Calculated properties

Compound  Space group  Functional  Shear modulus [GPa]  Young's modulus [GPa]  Poisson ratio  Density [g/cm³]  Hydrostatic bulk modulus [GPa]  Universal anisotropy index  experiment
ZnMnO(AsO4)  Pnma, orthorhombic  r²SCAN+U  28.6  75.2  0.32  4.50  60.1  2.3  -
anatase-type tin dioxide  -  r²SCAN  55.2  149  0.35  6.13  164  1.0  SnO2 (P42/mnm): shear modulus = 101.8 GPa (single crystal, average of measured elastic constants), Young's modulus = 236 GPa (298 K), Poisson's ratio = 0.29 (single crystal, Voigt-Reuss-Hill average of ultrasonic elastic constants); SnO2 (rutile, P42/mnm): bulk modulus = 218 GPa (K' fixed at 7); SnO2 (tetragonal, P42/mnm): density = 6.85 g/cm³ (298 K)
Heusler Co2TiSn  Fm-3m  r²SCAN  91.7  234  0.27  8.50  172  0.39  density = 8.49 g/cm³ (AlCu2Mn type, X-ray density)
Mn5Ga6  C2/m  r²SCAN  47.8  120  0.26  6.96  81.4  1.6  -
NaLi3Si6  Pnma, orthorhombic  r²SCAN  43.7  103  0.18  2.02  52.8  0.12  -
Rh2IrTe6  C2/m, monoclinic  r²SCAN  48.7  124  0.27  8.90  85.5  0.51  -
HfCoSn  P-62m  r²SCAN  79.2  202  0.27  11.4  148  0.90  -
NASICON-type lithium titanium phosphate  -  r²SCAN  61.8  154  0.25  2.94  95.1  0.47  -
MgPd7As2Te2  I4/mmm, tetragonal  r²SCAN  37.9  102  0.34  8.53  107  0.79  -
Sr3CaSe4  Cmmm, orthorhombic  r²SCAN+rVV10  32.1  78.8  0.23  4.39  48.3  0.61  -
Ba2Mn3(SeO3)6  P21/c  r²SCAN+U  25.9  65.9  0.27  4.50  42.7  0.91  -
C6H4N2O7  P21, monoclinic  r²SCAN+rVV10  9.7  25.2  0.30  2.05  20.0  4.3  -
WMoSe2S2  P-3m1  r²SCAN+rVV10  39.0  94.8  0.21  7.19  40.1  5.1  -
Ag7ScF12  R-3  r²SCAN  10.8  30.4  0.41  5.78  52.2  0.55  -
CaLaNiO4  I4mm, tetragonal  r²SCAN+U  80.1  205  0.28  5.78  155  0.16  -
Y3Zn2Ga4  C2/m, monoclinic  r²SCAN  56.8  137  0.21  6.17  74.5  1.0  -
Ce2Ni7P4  Pmn21, orthorhombic  r²SCAN  69.3  180  0.30  7.65  150  0.05  -
Cr2C (dichromium carbide)  P-3m1, trigonal  r²SCAN  133  307  0.15  6.35  147  0.48  -
Li16Ta2ON8  R-3, rhombohedral  r²SCAN  68.1  162  0.19  3.87  87.4  0.59  -
Y4Au3In  P4/mmm  r²SCAN  32.3  85.9  0.33  9.19  84.2  0.30  -
BaNiZn2  Cmcm, orthorhombic  r²SCAN  24.6  63.5  0.29  6.30  49.3  0.51  -
CaSc2Se4  Cmcm, orthorhombic  r²SCAN  34.9  88.8  0.27  4.44  65.0  0.28  -
BaAu3Ga  I4mm, tetragonal  r²SCAN  14.0  39.5  0.41  11.2  69.3  2.0  -
La5RuTe4  I4/m, tetragonal  r²SCAN+rVV10  28.2  71.9  0.27  6.58  52.8  1.3  -